Computed values

PET-OMat-S (machine-learned potential) predicts that strontium zirconium trioxide (SrZrO₃) (R3̄, #148) has a directionally averaged lattice thermal conductivity κL at room temperature of 5.921 W m⁻¹ K⁻¹, an in-plane (⊥ c) lattice thermal conductivity at room temperature of 6.293 W m⁻¹ K⁻¹, a κL,c(300 K) of 5.177 W m⁻¹ K⁻¹ and a direction-averaged lattice contribution to the thermal conductivity at room temperature with every element isotopically pure of 5.949 W m⁻¹ K⁻¹. Experiment gives SrZrO3 (Pnma) a thermal conductivity of 0.0226 W/(cm K) (ceramic, 298.2 K, 88% dense).
PET-OMat-S (machine-learned potential) gives ZnCdTe2 (P-4m2) (4 + 4 superlattice) a directionally averaged lattice thermal conductivity κL at room temperature of 3.727 W m⁻¹ K⁻¹, an in-plane (⊥ c) lattice thermal conductivity at room temperature of 4.141 W m⁻¹ K⁻¹, a κL,c(300 K) of 2.897 W m⁻¹ K⁻¹ and a direction-averaged lattice contribution to the thermal conductivity at room temperature with every element isotopically pure of 3.798 W m⁻¹ K⁻¹. Measurements on Cd0.5Zn0.5Te (alloy, F-43m) find a thermal conductivity of 2.473 W/(m K) (295 K, photopyroelectric diffusivity and effusivity).
PBEsol gives cubic barium difluoride (Fm3̄m, #225) a directionally averaged lattice thermal conductivity κL at room temperature of 6.682 W m⁻¹ K⁻¹ and a direction-averaged lattice contribution to the thermal conductivity at room temperature with every element isotopically pure of 6.697 W m⁻¹ K⁻¹. Measurements on it find a thermal conductivity of 0.109 W/(cm K) (single crystal, 305 K).
PET-MAD-S 1.6 (machine-learned potential) gives hexagonal dilithium peroxide (biaxial ε∥ = +1.6%, (101̄0) plane) a directionally averaged lattice thermal conductivity κL at room temperature of 5.267 W m⁻¹ K⁻¹, an in-plane (⊥ c) lattice thermal conductivity at room temperature of 5.569 W m⁻¹ K⁻¹, a κL,c(300 K) of 4.661 W m⁻¹ K⁻¹ and a direction-averaged lattice contribution to the thermal conductivity at room temperature with every element isotopically pure of 5.317 W m⁻¹ K⁻¹.
PET-OMat-S (machine-learned potential) predicts that SrPbTe2 (R-3m) has a directionally averaged lattice thermal conductivity κL at room temperature of 1.143 W m⁻¹ K⁻¹, an in-plane (⊥ c) lattice thermal conductivity at room temperature of 1.116 W m⁻¹ K⁻¹, a κL,c(300 K) of 1.199 W m⁻¹ K⁻¹ and a direction-averaged lattice contribution to the thermal conductivity at room temperature with every element isotopically pure of 1.147 W m⁻¹ K⁻¹.
PET-OMAD-S (machine-learned potential) predicts that ordered MgSe₀.₂₅Te₀.₇₅ (R3m, #160) has a directionally averaged lattice thermal conductivity κL at room temperature of 6.170 W m⁻¹ K⁻¹, an in-plane (⊥ c) lattice thermal conductivity at room temperature of 6.690 W m⁻¹ K⁻¹, a κL,c(300 K) of 5.130 W m⁻¹ K⁻¹ and a direction-averaged lattice contribution to the thermal conductivity at room temperature with every element isotopically pure of 6.351 W m⁻¹ K⁻¹.
PBEsol predicts that ordered NaZnP₀.₅As₀.₅ (P6̄m2, #187) (remark: doubtful: two programs disagree under PBEsol) has a directionally averaged lattice thermal conductivity κL at room temperature of 2.343 W m⁻¹ K⁻¹, an in-plane (⊥ c) lattice thermal conductivity at room temperature of 3.250 W m⁻¹ K⁻¹ and a direction-averaged lattice contribution to the thermal conductivity at room temperature with every element isotopically pure of 2.368 W m⁻¹ K⁻¹.
r2SCAN predicts that AlLiPtTi (F4̄3m, #216) has a directionally averaged lattice thermal conductivity κL at room temperature of 19.12 W m⁻¹ K⁻¹ and a direction-averaged lattice contribution to the thermal conductivity at room temperature with every element isotopically pure of 19.71 W m⁻¹ K⁻¹.
PET-OMat-S (machine-learned potential) gives NaLuO2 (I41/amd) a directionally averaged lattice thermal conductivity κL at room temperature of 8.231 W m⁻¹ K⁻¹, an in-plane (⊥ c) lattice thermal conductivity at room temperature of 8.889 W m⁻¹ K⁻¹, a κL,c(300 K) of 6.914 W m⁻¹ K⁻¹ and a direction-averaged lattice contribution to the thermal conductivity at room temperature with every element isotopically pure of 8.233 W m⁻¹ K⁻¹.
PBEsol predicts that titanium orthosilicate (TiSiO₄) (Cmmm, #65) (remark: doubtful: two programs disagree under PBEsol) has a directionally averaged lattice thermal conductivity κL at room temperature of 25.16 W m⁻¹ K⁻¹ and a direction-averaged lattice contribution to the thermal conductivity at room temperature with every element isotopically pure of 25.37 W m⁻¹ K⁻¹.
PET-OMAD-S+D3(BJ) (machine-learned potential) gives ordered Mg₀.₄Zn₀.₆O (I4/mmm, #139) (biaxial ε∥ = +3%, (001) plane) a directionally averaged lattice thermal conductivity κL at room temperature of 7.583 W m⁻¹ K⁻¹, an in-plane (⊥ c) lattice thermal conductivity at room temperature of 7.593 W m⁻¹ K⁻¹ and a direction-averaged lattice contribution to the thermal conductivity at room temperature with every element isotopically pure of 7.645 W m⁻¹ K⁻¹.
PET-OMat-S (machine-learned potential) predicts that wurtzite MgSe (P63mc) (+2.4% biaxial strain in the (11-20) plane) has a directionally averaged lattice thermal conductivity κL at room temperature of 18.47 W m⁻¹ K⁻¹, an in-plane (⊥ c) lattice thermal conductivity at room temperature of 17.77 W m⁻¹ K⁻¹, a κL,c(300 K) of 19.87 W m⁻¹ K⁻¹ and a direction-averaged lattice contribution to the thermal conductivity at room temperature with every element isotopically pure of 19.83 W m⁻¹ K⁻¹.
PET-OMat-S (machine-learned potential) gives Cd₅Se₆Zn (P3m1, #156) a directionally averaged lattice thermal conductivity κL at room temperature of 4.817 W m⁻¹ K⁻¹, an in-plane (⊥ c) lattice thermal conductivity at room temperature of 4.469 W m⁻¹ K⁻¹, a κL,c(300 K) of 5.514 W m⁻¹ K⁻¹ and a direction-averaged lattice contribution to the thermal conductivity at room temperature with every element isotopically pure of 4.903 W m⁻¹ K⁻¹.
PBEsol gives ordered InP₀.₂₅As₀.₅Sb₀.₂₅ (Pmm2, #25) (remark: doubtful: two programs disagree under PBEsol) a directionally averaged lattice thermal conductivity κL at room temperature of 11.24 W m⁻¹ K⁻¹.
PET-MAD-S 1.6 (machine-learned potential) gives Mg₂O₃Zn (I4/mmm, #139) ([110] axis strained uniaxially by -2.4%) a directionally averaged lattice thermal conductivity κL at room temperature of 19.47 W m⁻¹ K⁻¹, an in-plane (⊥ c) lattice thermal conductivity at room temperature of 21.95 W m⁻¹ K⁻¹ and a direction-averaged lattice contribution to the thermal conductivity at room temperature with every element isotopically pure of 20.26 W m⁻¹ K⁻¹.
PET-OMat-S (machine-learned potential) predicts that ordered Mg₀.₅Zn₀.₅Se (P4̄m2, #115) (pressure: 6 GPa) has a directionally averaged lattice thermal conductivity κL at room temperature of 9.205 W m⁻¹ K⁻¹, an in-plane (⊥ c) lattice thermal conductivity at room temperature of 9.831 W m⁻¹ K⁻¹, a κL,c(300 K) of 7.954 W m⁻¹ K⁻¹ and a direction-averaged lattice contribution to the thermal conductivity at room temperature with every element isotopically pure of 9.564 W m⁻¹ K⁻¹.
PET-MAD-S 1.6 (machine-learned potential) predicts that ordered Sn₀.₁₂₅Ge₀.₁₂₅Si₀.₇₅ (R3m, #160) has a directionally averaged lattice thermal conductivity κL at room temperature of 40.03 W m⁻¹ K⁻¹, an in-plane (⊥ c) lattice thermal conductivity at room temperature of 38.17 W m⁻¹ K⁻¹, a κL,c(300 K) of 43.74 W m⁻¹ K⁻¹ and a direction-averaged lattice contribution to the thermal conductivity at room temperature with every element isotopically pure of 44.17 W m⁻¹ K⁻¹.
PET-OMAD-S (machine-learned potential) gives B₄CO₄ (I4̄, #82) (pressure: 10 GPa) a directionally averaged lattice thermal conductivity κL at room temperature of 188.1 W m⁻¹ K⁻¹, an in-plane (⊥ c) lattice thermal conductivity at room temperature of 194.6 W m⁻¹ K⁻¹, a κL,c(300 K) of 175.1 W m⁻¹ K⁻¹ and a direction-averaged lattice contribution to the thermal conductivity at room temperature with every element isotopically pure of 203.5 W m⁻¹ K⁻¹.
PET-OMat-S (machine-learned potential) predicts that ordered Mg₀.₅Zn₀.₅O (P4/mmm, #123) (pressure: 15 GPa) has a directionally averaged lattice thermal conductivity κL at room temperature of 27.09 W m⁻¹ K⁻¹, an in-plane (⊥ c) lattice thermal conductivity at room temperature of 27.62 W m⁻¹ K⁻¹, a κL,c(300 K) of 26.04 W m⁻¹ K⁻¹ and a direction-averaged lattice contribution to the thermal conductivity at room temperature with every element isotopically pure of 28.21 W m⁻¹ K⁻¹.
PBEsol gives delafossite CuInO₂ (R3̄m, #166) a directionally averaged lattice thermal conductivity κL at room temperature of 27.75 W m⁻¹ K⁻¹, an in-plane (⊥ c) lattice thermal conductivity at room temperature of 24.27 W m⁻¹ K⁻¹, a κL,c(300 K) of 34.70 W m⁻¹ K⁻¹ and a direction-averaged lattice contribution to the thermal conductivity at room temperature with every element isotopically pure of 28.41 W m⁻¹ K⁻¹.
r2SCAN gives wurtzite BeSe (P63mc) a directionally averaged lattice thermal conductivity κL at room temperature of 82.79 W m⁻¹ K⁻¹, an in-plane (⊥ c) lattice thermal conductivity at room temperature of 83.31 W m⁻¹ K⁻¹, a κL,c(300 K) of 81.75 W m⁻¹ K⁻¹ and a direction-averaged lattice contribution to the thermal conductivity at room temperature with every element isotopically pure of 192.6 W m⁻¹ K⁻¹.
PET-MAD-S 1.6+D3(BJ) (machine-learned potential) predicts that ordered Ga₀.₅Al₀.₅As (P2₁/m, #11) has a directionally averaged lattice thermal conductivity κL at room temperature of 33.46 W m⁻¹ K⁻¹ and a direction-averaged lattice contribution to the thermal conductivity at room temperature with every element isotopically pure of 33.97 W m⁻¹ K⁻¹. Experimentally, Ga0.5Al0.5As (alloy, F-43m) has a thermal conductivity of 11 W/(m K) (alloy).
PET-OMAD-S+D3(BJ) (machine-learned potential) predicts that MgO₃Zn₂ (P3m1, #156) (biaxial ε∥ = +3%, (0001) plane) has a directionally averaged lattice thermal conductivity κL at room temperature of 31.61 W m⁻¹ K⁻¹, an in-plane (⊥ c) lattice thermal conductivity at room temperature of 34.76 W m⁻¹ K⁻¹, a κL,c(300 K) of 25.32 W m⁻¹ K⁻¹ and a direction-averaged lattice contribution to the thermal conductivity at room temperature with every element isotopically pure of 33.73 W m⁻¹ K⁻¹.
PET-OMAD-S (machine-learned potential) predicts that Ga2Al3N5 (R3m) (at 2 GPa) has a directionally averaged lattice thermal conductivity κL at room temperature of 120.8 W m⁻¹ K⁻¹, an in-plane (⊥ c) lattice thermal conductivity at room temperature of 147.4 W m⁻¹ K⁻¹ and a direction-averaged lattice contribution to the thermal conductivity at room temperature with every element isotopically pure of 128.7 W m⁻¹ K⁻¹.